Calculated properties

tetragonal ZnCuY₂As₂O₂ in P4̄m2, +2.4% biaxial (110) strain at constant perpendicular cell length / r²SCAN+D3(BJ) / density of states within about 0.2 eV of the Fermi level: 0.178 states/eV per atom / energy relative to the unstrained cell: 11.32 meV/atom / mean in-plane stress, positive in tension: 4.311 GPa
tetragonal YGe₂ in I4/mmm / r2SCAN / density of states within about 0.2 eV of the Fermi level: 0.325 states/eV per atom / mean Fermi velocity: 8.459 10⁵ m/s
hexagonal Hf₂NSe in P6₃/mmc / LDA / density of states within about 0.2 eV of the Fermi level: 0.402 states/eV per atom
cubic NiRhAs in F4̄3m / AM05 / density of states within about 0.2 eV of the Fermi level: 0.600 states/eV per atom / mean Fermi velocity: 4.210 10⁵ m/s
trigonal PtTe₂ in P3̄m1, +1.5% shear, axes [11̄00] and [112̄0] / LDA (VWN) / density of states within about 0.2 eV of the Fermi level: 0.422 states/eV per atom / mean Fermi velocity: 5.144 10⁵ m/s
cubic perovskite FeCaO₃ in Pm3̄m / rVV10+U / density of states within about 0.2 eV of the Fermi level: 0.129 states/eV per atom / spin polarisation near the Fermi level: 67.15 % / largest spin moment on one atom: 3.509 μB [expt.: FeCaO3 (Pnma): ordered moment = 3.5 μB (for Fe, the larger of two Fe moments, in a spiral model, at 15 K, by neutron diffraction, on a powder)]
hexagonal Ag₅Sr in P6/mmm, +3% biaxial (112̄0) strain at constant perpendicular cell length / LDA / density of states within about 0.2 eV of the Fermi level: 0.403 states/eV per atom
trigonal Zn₂AgAu₂La in P3̄m1 / r2SCAN / density of states within about 0.2 eV of the Fermi level: 0.523 states/eV per atom / Drude plasma energy (mean over directions): 5.170 eV / Drude plasma energy (in the basal plane): 5.618 eV / Drude plasma energy (along c): 4.131 eV / resistivity times mean free path, ρλ (mean over directions): 12.59 10⁻¹⁶ Ω m² / resistivity times mean free path, ρλ (in the basal plane): 11.02 10⁻¹⁶ Ω m²
MgAgInSi in Cm / r2SCAN / density of states within about 0.2 eV of the Fermi level: 0.270 states/eV per atom / mean Fermi velocity: 6.216 10⁵ m/s / Drude plasma energy (mean over directions): 4.420 eV / resistivity times mean free path, ρλ (mean over directions): 20.52 10⁻¹⁶ Ω m²
SrCaAg2Au2Si4 in C222 / LDA / density of states within about 0.2 eV of the Fermi level: 0.278 states/eV per atom
La4N3 in Pm-3m, on the lattice of Y4N3 / HSE06 / density of states within about 0.2 eV of the Fermi level: 0.289 states/eV per atom
monoclinic Mo₃WNbTa in Pm / LAK / density of states within about 0.2 eV of the Fermi level: 0.461 states/eV per atom
face-centered cubic Pd, (111) in-plane biaxial strain of +0.75% / PBEsol / density of states within about 0.2 eV of the Fermi level: 2.207 states/eV per atom / mean Fermi velocity: 2.963 10⁵ m/s / Drude plasma energy (mean over directions): 7.425 eV / Drude plasma energy (in the basal plane): 7.328 eV / Drude plasma energy (along c): 7.617 eV / resistivity times mean free path, ρλ (mean over directions): 4.016 10⁻¹⁶ Ω m² [expt.: unstrained Pd (Fm-3m): plasma energy = 5.67 eV (from infrared Drude fit, optical), plasma energy = 6.5 eV (crystalline, Drude fit), plasma energy = 5.46 eV (Drude fit by eye to infrared optical constants)]
Pd2NiSn in Fm-3m / v2-sregTM / density of states within about 0.2 eV of the Fermi level: 0.588 states/eV per atom / mean Fermi velocity: 5.904 10⁵ m/s
Y3AsS2 in P-3m1, on the lattice of Sc3AsS2 / LDA+SOC / density of states within about 0.2 eV of the Fermi level: 0.323 states/eV per atom
MnCuZn6 in P4/mmm, -2% biaxial strain in the (001) plane / r²SCAN+rVV10 / density of states within about 0.2 eV of the Fermi level: 0.292 states/eV per atom / spin polarisation near the Fermi level: -29.10 % / largest spin moment on one atom: 3.639 μB / energy relative to the unstrained cell: 0.303 meV/atom / mean in-plane stress, positive in tension: 0.361 GPa
tetragonal AgIrTi₄ in P4/mmm, at a pressure of 8 GPa / HSE06 / density of states within about 0.2 eV of the Fermi level: 0.344 states/eV per atom
PbSi7 in Cmm2 / r2SCAN / density of states within about 0.2 eV of the Fermi level: 0.067 states/eV per atom / shear modulus (Hill average): 40.33 GPa / Young's modulus (Hill average): 102.6 GPa / Poisson's ratio (Hill average): 0.272 / longitudinal speed of sound in a polycrystal: 5.991 km/s / transverse speed of sound in a polycrystal: 3.353 km/s
orthorhombic Au₂Mn in Immm, using the MnPt₂ cell parameters / AM05 / density of states within about 0.2 eV of the Fermi level: 0.482 states/eV per atom / mean Fermi velocity: 5.778 10⁵ m/s / spin polarisation near the Fermi level: -40.38 % / largest spin moment on one atom: 3.619 μB [expt.: unstrained Au2Mn (I4/mmm): ordered moment = 3.5 μB (for Mn)]
tetragonal AuVTi₂ in P4₂/mmc / OFR2 / density of states within about 0.2 eV of the Fermi level: 0.786 states/eV per atom
tetragonal Pd₂CuMg in P4/mmm / rVV10 (remark: doubtful) / density of states within about 0.2 eV of the Fermi level: 0.293 states/eV per atom
orthorhombic CuSn in Cmcm / WC / density of states within about 0.2 eV of the Fermi level: 0.337 states/eV per atom / mean Fermi velocity: 10.87 10⁵ m/s
rutile RuO₂, (001) in-plane biaxial strain of -2.25% / WC / density of states within about 0.2 eV of the Fermi level: 0.543 states/eV per atom
Ti2CoAl3 in R-3m / PBEsol / density of states within about 0.2 eV of the Fermi level: 1.044 states/eV per atom
rock-salt ZnSe / HSE06 / density of states within about 0.2 eV of the Fermi level: 0.157 states/eV per atom / mean Fermi velocity: 3.835 10⁵ m/s
CoPdNi2 in R3m, +2.4% biaxial strain in the (0001) plane, other dimensions held / LDA / density of states within about 0.2 eV of the Fermi level: 1.404 states/eV per atom / mean Fermi velocity: 2.505 10⁵ m/s / spin polarisation near the Fermi level: -71.72 % / largest spin moment on one atom: 1.780 μB
tetragonal InNi₆Ta in P4/mmm / r²SCAN+rVV10 / density of states within about 0.2 eV of the Fermi level: 0.191 states/eV per atom
orthorhombic Al₃GaN₃Sb in Amm2 / OFR2 / density of states within about 0.2 eV of the Fermi level: 0.144 states/eV per atom
tetragonal Co₂CaSiSb in I4mm, (001) in-plane biaxial strain of -1.2% / LDA / density of states within about 0.2 eV of the Fermi level: 0.569 states/eV per atom
hexagonal Mn₃Ge, ε_[0001] = -1.5%, uniaxial / BLYP / density of states within about 0.2 eV of the Fermi level: 1.427 states/eV per atom / spin polarisation near the Fermi level: -20.79 % / largest spin moment on one atom: 2.073 μB [expt.: unstrained Mn3Ge (D0_19, P63/mmc): ordered moment = 2.4 μB (for Mn, 77 K, composition Mn3.4Ge)]
orthorhombic HgCu₂GeS₂Te₂ in Fmm2 / PBEsol / density of states within about 0.2 eV of the Fermi level: 0.117 states/eV per atom / shear modulus (Hill average): 21.79 GPa / Young's modulus (Hill average): 58.57 GPa / Poisson's ratio (Hill average): 0.344 / longitudinal speed of sound in a polycrystal: 3.799 km/s / transverse speed of sound in a polycrystal: 1.853 km/s
tetragonal AlMgIr₂ in P4/mmm / WC / density of states within about 0.2 eV of the Fermi level: 0.299 states/eV per atom / mean Fermi velocity: 7.991 10⁵ m/s